DFT results

* neptunium (P4/nmm), biaxially strained by +3% in the (001) plane: DFT-HSE06 density of states within about 0.2 eV of the Fermi level 1.364 states/eV per atom, mean Fermi velocity 2.655 10⁵ m/s, energy relative to the unstrained cell 63.49 meV/atom, mean in-plane stress, positive in tension 16.68 GPa
* Mo2Ag2CoAl3 (P4mm): PET-OMat-S (machine-learned potential) lowest optical phonon at the zone centre (negative if imaginary) 92.49 cm⁻¹
* TaSnPtS6 (P3m1): DFT (LDA) density of states within about 0.2 eV of the Fermi level 0.238 states/eV per atom
* B8 barium oxide, biaxially strained by -2% in the (10-10) plane: DFT-r2SCAN (remark: doubtful) electron effective mass 0.57 m_e [measured: unstrained BaO (phase not stated): electron mass 0.59 m_e (600 K, Hall mobility)]
* Sr2CuF6 (Cmce), ε_[100] = +0.5%, uniaxial: DFT-HSE06 calculated band gap 5.5 eV
* ordered Sr0.5Ca0.5AuPb (P-3m1): PET-OMat-S (machine-learned potential) formation energy -0.6 eV/atom
* WTa3Se8 (P-6m2): rev-vdW-DF2 density of states within about 0.4 eV of the Fermi level 0.535 states/eV per atom
* LiLaTe2 (R-3m): HLE17 hole mass (harmonic mean over directions) 1.161 m_e
* N-Nb2O5 (C2/m), -3.6% biaxial strain in the (001) plane, other dimensions held: DFT-HSE06 calculated smallest direct gap 3.729 eV, energy relative to the unstrained cell 49.78 meV/atom, mean in-plane stress, positive in tension -15.47 GPa [measured: unstrained Nb2O5 (orthorhombic, Pbam): band gap 3.5 eV]
* triclinic CaGe2O5, biaxially strained by +1% in the (010) plane: DFT-PBEsol volume 12 Å³/atom [measured: unstrained CaGe2O5 (P-1): volume 11.35 Å³/atom (diffraction)]
* ordered In0.5Al0.5Ni (P4/mmm): RPA@r2SCAN formation energy -0.4 eV/atom
* GaAlBAs3 (Cm): SCAN volume 19 Å³/atom
* LaIrAs (I41md), -3% uniaxial strain along [100]: v2-sregTM (remark: doubtful: the average over energy may be far from the value at the Fermi level itself, and can even change the other way) density of states within about 0.2 eV of the Fermi level 0.550 states/eV per atom
* C3S8 (P-1), under 3 GPa: GLLB-SC calculated smallest direct gap 2.291 eV
* YPd2 (Fd-3m): DFT-PBEsol (remark: doubtful: two programs disagree under PBEsol) density of states within about 0.2 eV of the Fermi level 0.486 states/eV per atom
* sodium hexafluorohafnate (P-31m): DFT-PBEsol (remark: without LO-TO splitting) highest zone-center phonon 589 cm-1